First-principles data

Calculations on AuIn2Ni3 [P6/mmm] with DFT-LDA yield a N(E) within ~0.2 eV of EF of 0.769 states/eV per atom.
Calculations on Fe3Mn [Pmma] (under uniaxial strain of +3% in the [100] direction) with r²SCAN yield a N(E) within ~0.2 eV of EF of 0.732 states/eV per atom, a spin polarization near the Fermi level of -61.11 %, a maximum local spin moment of 3.602 Bohr magnetons, an energy difference ΔE with respect to the unstrained lattice of 0.103 meV atom⁻¹ and a uniaxial tensile stress (negative in compression) of -0.633 GPa.
Calculations on triiron silicide [Fm-3m] with LDA (VWN) yield a N(E) within ~0.2 eV of EF of 0.969 states/eV per atom, an average band velocity magnitude at EF of 2.064 10⁵ m/s, a spin polarization near the Fermi level of 8.50 % and a maximum local spin moment of 2.484 Bohr magnetons. As measured, it has an ordered moment of 1.35 μB (DO3 ordered, for Fe, polarized neutron diffraction).
With AM05, we obtain for Al3GeNa4 [Pmm2] a N(E) within ~0.2 eV of EF of 0.396 states/eV per atom.
Calculations on CoPd [R-3m] (at a pressure of 9 GPa) with r²SCAN yield a N(E) within ~0.2 eV of EF of 0.931 states/eV per atom, an average band velocity magnitude at EF of 4.098 10⁵ m/s, a spin polarization near the Fermi level of -73.56 % and a maximum local spin moment of 2.079 Bohr magnetons. As measured, CoPd (phase not stated) at ambient pressure has an ordered moment of 2 μB (for Co, neutron diffraction).
With r²SCAN, we obtain for As3Ga4N [Cm] (at a pressure of 10 GPa) a N(E) within ~0.2 eV of EF of 0.023 states/eV per atom.
Calculations on AsSb [C2/m] with HSE06+D3(BJ) yield a N(E) within ~0.2 eV of EF of 0.047 states/eV per atom.
Calculations on CoNb5Si2 [P-4m2] with LAK yield a N(E) within ~0.2 eV of EF of 0.644 states/eV per atom.
With HSE, we obtain for AuPd2PtZn [Cmcm] a N(E) within ~0.2 eV of EF of 0.369 states/eV per atom.
With GGA-PBEsol, we obtain for CHf2NNb2 [P3m1] (lattice parameters set to Ti2Nb2CN values) a N(E) within ~0.2 eV of EF of 0.556 states/eV per atom.
With r²SCAN, we obtain for AuCd2 [Immm] a N(E) within ~0.2 eV of EF of 0.295 states/eV per atom and an average band velocity magnitude at EF of 12.96 10⁵ m/s.
With r²SCAN, we obtain for Si3Sn5 [P-4m2] a N(E) within ~0.2 eV of EF of 0.079 states/eV per atom, a GH of 32.12 GPa, a VRH Young's modulus of 81.07 GPa, an elastic constant C11 of 100.7 GPa, an elastic constant C12 of 30.49 GPa and an elastic constant C13 of 40.01 GPa.
With MN15-L, we obtain for Ag5Li3 [P4/mmm] (at a pressure of 12 GPa) a N(E) within ~0.2 eV of EF of 0.309 states/eV per atom.
With vdW-DF-cx, we obtain for C2CrMo3N2 [P-6m2] a N(E) within ~0.2 eV of EF of 0.376 states/eV per atom.
With LAK, we obtain for MnTiW2 [P4/nmm] ((001) biaxial strain, ε = +1.2%) a N(E) within ~0.2 eV of EF of 0.515 states/eV per atom, an energy difference ΔE with respect to the unstrained lattice of 6.110 meV atom⁻¹ and an average in-plane normal stress (+ tensile, − compressive) of 5.314 GPa.
Calculations on VCr7 [I4/mmm] (at 6 GPa) with MN15-L yield a N(E) within ~0.2 eV of EF of 0.529 states/eV per atom.
Calculations on PdTe [P63mc] with r²SCAN yield a N(E) within ~0.2 eV of EF of 0.817 states/eV per atom and a relative energy vs. the P63/mmc polymorph of 201.4 meV atom⁻¹.
With DFT-LDA, we obtain for AsNb2Ni [P2_1/m] a N(E) within ~0.2 eV of EF of 0.649 states/eV per atom.
Calculations on LaO4Pt [P-1] with mBEEF yield a N(E) within ~0.2 eV of EF of 0.566 states/eV per atom.
Calculations on AsSeU [P4/nmm] with PBEsol+SOC yield a N(E) within ~0.2 eV of EF of 1.480 states/eV per atom, a maximum local spin moment of 1.645 Bohr magnetons and a maximum absolute site-resolved orbital moment m_orb of 2.182 Bohr magnetons. In experiments on it, the ordered moment is 1.5 μB (ZrSiS type, for U).
With r²SCAN, we obtain for Ga2Pu [P6/mmm] ((11-20) biaxial strain, ε = +2.25%) a N(E) within ~0.2 eV of EF of 1.020 states/eV per atom, an average band velocity magnitude at EF of 2.304 10⁵ m/s, a spin polarization near the Fermi level of 49.01 %, a maximum local spin moment of 5.337 Bohr magnetons, an energy difference ΔE with respect to the unstrained lattice of 7.500 meV atom⁻¹ and an average in-plane normal stress (+ tensile, − compressive) of 2.794 GPa.
With r²SCAN, we obtain for Au3SiY2 [Pmm2] ((100) biaxial strain, ε = +1.5%) a N(E) within ~0.2 eV of EF of 0.422 states/eV per atom and an average in-plane normal stress (+ tensile, − compressive) of 3.743 GPa.
Calculations on AgAlIrNb [P4_2/mmc] (lattice parameters set to NbIrCuAl values) with SCAN yield a N(E) within ~0.2 eV of EF of 0.412 states/eV per atom.
With r²SCAN, we obtain for LuOs2Ge2 [I4/mmm] a N(E) within ~0.2 eV of EF of 0.585 states/eV per atom, a GH of 65.10 GPa, a VRH Young's modulus of 173.2 GPa, an elastic constant C11 of 250.2 GPa, an elastic constant C12 of 119.0 GPa and an elastic constant C13 of 133.1 GPa.